First-principles data

orthorhombic iron disilicide was studied in DFT (r2SCAN), where its theoretical widest gap near the Fermi level equals 0.905 eV and its theoretical gap between filled and empty levels equals 0.905 eV. As measured, it has a band gap of 0.85 eV (β, direct). Within HISS, a neutral Sb-on-Ga antisite (site 4 of 4) in In4Ga4As3Sb5 (P1) (32-atom cell) is found to have a theoretical widest gap near the Fermi level of 0.744 eV and a theoretical gap between filled and empty levels of 0.744 eV. Within hybrid DFT (HSE06), Ag$_{2}$GeS$_{3}$ (Cm) is found to have a theoretical widest gap near the Fermi level of 1.704 eV and a theoretical gap between filled and empty levels of 1.704 eV. Measurements on Ag2GeS3 (Cmc21) find a band gap of 1.98 eV (optical absorption edge). Si-site Nb in In$_{2}$Si$_{2}$O$_{7}$ (indium disilicate) (Fd$\bar{3}$m) (site fraction 1/8) was studied in hybrid DFT (HSE06), where its theoretical widest gap near the Fermi level equals 3.061 eV and its theoretical gap between filled and empty levels equals 0.000 eV. Ti substituting for Sr in rock-salt SrO (Fm-3m) (1 in 16) was studied in LDA+U (remark: doubtful: the moment doesn't fit the electron count, so bands are partly filled on this k-mesh), where its theoretical widest gap near the Fermi level equals 2.721 eV and its theoretical gap between filled and empty levels equals 0.000 eV. In the lab, undoped SrO (Fm-3m) shows a band gap of 5.7 eV. CaGe2O5 (Pbam) was studied in SOGGA11-X, where its theoretical widest gap near the Fermi level equals 7.011 eV and its theoretical gap between filled and empty levels equals 7.011 eV. Pb$_{7}$S$_{3}$Se$_{2}$Te$_{2}$ (P1) was studied in DFT (LDA), where its theoretical widest gap near the Fermi level equals 0.249 eV and its theoretical gap between filled and empty levels equals 0.249 eV. Tl-site Pb (site 1 of 2) in ordered K$_{0.5}$Na$_{0.5}$TlBr$_{2}$ (P2/m) (site fraction 1/8) was studied in B3PW91, where its theoretical widest gap near the Fermi level equals 2.033 eV, its theoretical gap between filled and empty levels equals 1.450 eV, its net spin moment of the cell equals 1 μB and its largest spin moment on one atom equals 0.276 μB. Within hybrid DFT (HSE06), BaSi2TeO8 (C2/m) is found to have a theoretical widest gap near the Fermi level of 4.623 eV and a theoretical gap between filled and empty levels of 4.623 eV. Within DFT (r2SCAN), Hg-site Sb in HgRhF$_{6}$ (R$\bar{3}$) (site fraction 1/4) (remark: doubtful) is found to have a theoretical widest gap near the Fermi level of 1.466 eV and a theoretical gap between filled and empty levels of 0.000 eV. O-site Se (site 3 of 3) in Ta$_{2}$O$_{5}$ (tantalum pentoxide) (Cmmm) (with 5% selenium) was studied in HISS, where its theoretical widest gap near the Fermi level equals 3.014 eV and its theoretical gap between filled and empty levels equals 3.014 eV. In the lab, undoped Ta2O5 (phase not stated) shows a band gap of 3.85 eV (crystalline). Within SCAN, CaMnF$_{6}$ (Fm$\bar{3}$m) is found to have a theoretical widest gap near the Fermi level of 3.734 eV and a theoretical gap between filled and empty levels of 3.734 eV. Within HLE16, W-site Mn in scheelite strontium tungstate (I4$_{1}$/a) (site fraction 1/8) (remark: doubtful) is found to have a theoretical widest gap near the Fermi level of 1.322 eV. Within optB88-vdW, Zn-site Mg (site 2 of 2) in Zn$_{3}$Sn$_{2}$O$_{7}$ (Cmc2$_{1}$) (site fraction 1/12) is found to have a theoretical widest gap near the Fermi level of 1.453 eV and a theoretical gap between filled and empty levels of 1.453 eV. Within GW (G0W0@r²SCAN), neutral Se on the S site (site 1 of 2) in ordered CdS$_{0.4}$Se$_{0.2}$Te$_{0.4}$ (Cm) (30 atoms per supercell) is found to have a theoretical widest gap near the Fermi level of 1.157 eV and a theoretical gap between filled and empty levels of 1.157 eV. stishovite (silica) (P4$_{2}$/mnm) was studied in hybrid DFT (HSE06), where its theoretical widest gap near the Fermi level equals 7.771 eV and its theoretical gap between filled and empty levels equals 7.771 eV. Experiment gives it an optical gap of 8.75 eV (single crystal, 290 K, optical absorption threshold). Sn-site Al in SnSb$_{4}$Se$_{7}$ (P2$_{1}$/m) (site fraction 1/4) was studied in hybrid DFT (HSE06), where its theoretical widest gap near the Fermi level equals 0.975 eV and its theoretical gap between filled and empty levels equals 0.000 eV. A neutral Br monovacancy in CsSrSbBr$_{6}$ (P312) (27 atoms per supercell) was studied in DFT-PBEsol (remark: doubtful), where its theoretical widest gap near the Fermi level equals 1.588 eV. Within DFT-PBEsol, F-site O in CuRhF$_{6}$ (P$\bar{3}$1c) (with 8.33% oxygen) (remark: doubtful: the cells may be in different spin or electronic states, so their differences needn't come from the stated change) is found to have a theoretical widest gap near the Fermi level of 1.086 eV and a theoretical gap between filled and empty levels of 0.115 eV. Within r²SCANh, S-site Se in ordered CdS$_{0.25}$Te$_{0.75}$ (Amm2) (site fraction 1/4) is found to have a theoretical widest gap near the Fermi level of 1.187 eV and a theoretical gap between filled and empty levels of 1.187 eV. Within hybrid DFT (HSE06), Ba$_{2}$P$_{7}$Br (P2$_{1}$/m) is found to have a theoretical widest gap near the Fermi level of 2.368 eV and a theoretical gap between filled and empty levels of 2.368 eV. Br substituting for Cl (4-fold site) in RbLiCl2 (P4/nmm) (6.25% Br) was studied in DFT-PBEsol, where its theoretical widest gap near the Fermi level equals 4.616 eV and its theoretical gap between filled and empty levels equals 4.616 eV. Within RS-DDH, a neutral S monovacancy (2-fold site) in CaSn$_{2}$S$_{4}$ (Ama2) (28 atoms per supercell) is found to have a theoretical widest gap near the Fermi level of 2.088 eV and a theoretical gap between filled and empty levels of 2.088 eV. Within hybrid DFT (HSE06), a neutral O interstitial in SrHOI (P6$_{3}$mc) (32 atoms per supercell) is found to have a theoretical widest gap near the Fermi level of 3.487 eV and a theoretical gap between filled and empty levels of 3.487 eV. Neutral Sc on the Nb site in ScNbCo$_{2}$Sb$_{2}$ (Pmn2$_{1}$) (24 atoms per supercell) was studied in hybrid DFT (HSE06) (remark: doubtful), where its theoretical widest gap near the Fermi level equals 0.423 eV and its net spin moment of the cell equals 2 μB. Mg-site Ga in chalcopyrite magnesium silicon phosphide (site fraction 1/16) was studied in DFT-PBEsol, where its theoretical widest gap near the Fermi level equals 1.101 eV and its theoretical gap between filled and empty levels equals 0.000 eV. In experiments on undoped MgSiP2 (chalcopyrite, I-42d), the band gap is 2.34 eV (UV-vis-NIR transmittance). Within hybrid DFT (HSE06), Ga$_{5}$N$_{2}$As$_{3}$ (C2) is found to have a theoretical widest gap near the Fermi level of 1.047 eV and a theoretical gap between filled and empty levels of 1.047 eV. Within DFT (LDA), Cl substituting for O (site 1 of 5) in CoC14N2H18O5 (Pm) (1 in 5) (remark: doubtful: the moment doesn't fit the electron count, so bands are partly filled on this k-mesh) is found to have a theoretical widest gap near the Fermi level of 0.626 eV and a theoretical gap between filled and empty levels of 0.000 eV. A neutral Se monovacancy (next to 1 Cd, 1 Mg and 2 Zn) in MgCdZnSe$_{3}$ (Cm) (36 atoms per supercell) was studied in TASK, where its theoretical widest gap near the Fermi level equals 2.977 eV and its theoretical gap between filled and empty levels equals 2.977 eV. Mg$_{4}$P$_{6}$N$_{12}$S (I$\bar{4}$3m) was studied in HISS, where its theoretical widest gap near the Fermi level equals 7.122 eV and its theoretical gap between filled and empty levels equals 7.122 eV. Within hybrid DFT (HSE06), a neutral F monovacancy in CsAgZrF$_{6}$ (P312) (54 atoms per supercell) is found to have a theoretical widest gap near the Fermi level of 2.498 eV, a theoretical gap between filled and empty levels of 1.796 eV, a net spin moment of the cell of 1 μB and a largest spin moment on one atom of 0.142 μB. Within hybrid DFT (HSE06), a neutral N monovacancy (site 2 of 6) in Sc$_{3}$In$_{2}$AlN$_{6}$ (Pm) (48 atoms per supercell) is found to have a theoretical widest gap near the Fermi level of 1.330 eV and a theoretical gap between filled and empty levels of 0.000 eV.